Calculated properties

trigonal MgCO3 (magnesium carbonate) [P321]
functional: hybrid DFT (HSE06)
calculated direct gap E_g,dir: 7.170 eV

K4SeSO6 [P3m1], -1% biaxial strain in the (0001) plane
functional: HISS
calculated bandgap: 6.44 eV

orthorhombic AlGa3PAs3 [Pmm2], -1.5% [010] uniaxial strain
functional: GFN1-xTB (tight binding)
volume per atom: 22.9 Å^3/atom

InAl2PAs2 [Cm]
functional: revTPSS
m_e*: 0.32 m_e

Nb2Al3 [P4/m]
functional: DFT-PBEsol
volume per atom: 16.1 Å^3/atom

monoclinic PbCaBa2Te4 [P2/m]
functional: r2SCAN+rVV10
volume per atom: 38.0 Å^3/atom

trigonal GeInSbSe [P3m1]
functional: rVV10
bulk modulus B_0: 32 GPa

rock-salt ZnO [Fm-3m], +0.75% uniaxial strain along [001]
functional: PET-MAD-S 1.6 (machine-learned potential)
volume per atom: 9.7 Å^3/atom
experimental value: unstrained ZnO (P63mc): volume = 11.80 Å³/atom (diffraction)

tetragonal LaMgGe2 [P4/mmm]
functional: DFT (LDA)
N(E) within ~0.2 eV of E_F: 0.498 states/eV per atom
mean magnitude of the group velocity on the Fermi surface: 6.855 10⁵ m/s

orthorhombic Zr2Sc3LaMg2O2 [Fmmm]
functional: DFT-PBEsol
volume per atom: 18.7 Å^3/atom

rhombohedral Zr3S2Se4 [R3]
functional: PET-OMat-S+D3(BJ) (machine-learned potential)
remark: without LO-TO splitting
ω_max(Γ): 310 cm^-1

C49 zirconium disilicide, uniaxially strained by +3% along [100], zero transverse strain
functional: DFT-PBEsol
min. optical phonon freq. at Γ (imag. as negative): 143.8 cm^-1

Ir (iridium), under biaxial strain of +1.6% in the (111) plane, other dimensions fixed
functional: DFT (r2SCAN)
N(E) within ~0.2 eV of E_F: 0.942 states/eV per atom
mean magnitude of the group velocity on the Fermi surface: 7.717 10⁵ m/s
Drude plasma energy ħω_p averaged over directions: 10.47 eV
ω_p (basal plane): 10.47 eV
c-axis unscreened plasma energy: 10.46 eV
⟨ρλ⟩ (orientational average): 3.812 10⁻¹⁶ Ω m²
experimental value: Ir (Fm-3m): product of resistivity and mean free path = 3.8 10⁻¹⁶ Ω m² (film, 295 K, by Fuchs' model, Fuchs-Sondheimer fit of resistivity against thickness)

tetragonal WTi [I4/mmm]
functional: DFT-PBEsol
volume per atom: 15.8 Å^3/atom

hexagonal Au2ScMgSi2 [P-6m2]
functional: hybrid DFT (HSE06)
remark: without LO-TO splitting
ω_max(Γ): 338 cm^-1

B3N2P [I-4m2]
functional: GAM
bulk modulus B_0: 253 GPa

Si4C3Ge [P-43m]
functional: PBEsol+SOC
N(E) within ~0.2 eV of E_F: 0.131 states/eV per atom

Pb2CdSnS4 [R3m]
functional: BLYP
remark: doubtful
m_e*: 0.30 m_e

orthorhombic Zn3SSeTe [Imm2]
functional: DFT-PBEsol
min. optical phonon freq. at Γ (imag. as negative): 55.27 cm^-1

tetragonal Pd5CuTi2 [I4/mmm], under biaxial strain of -3.6% in the (001) plane
functional: CHGNet 0.3.0 (machine-learned potential)
min. optical phonon freq. at Γ (imag. as negative): 22.79 cm^-1

rhombohedral ScAlO3 (scandium aluminate) [R-3]
functional: DFT (LDA)
m_e*: 2.49 m_e

LiNaGa2S4 [I-4]
functional: PET-OMat-S (machine-learned potential)
volume per atom: 22.3 Å^3/atom

trigonal In2Ga4PSb5 [P3m1], under biaxial strain of +2.4% in the (11-20) plane
functional: DFT (r2SCAN)
volume per atom: 30.5 Å^3/atom

CrIr [P4/mmm]
functional: MS-PBEl
N(E) within ~0.4 eV of E_F: 0.931 states/eV per atom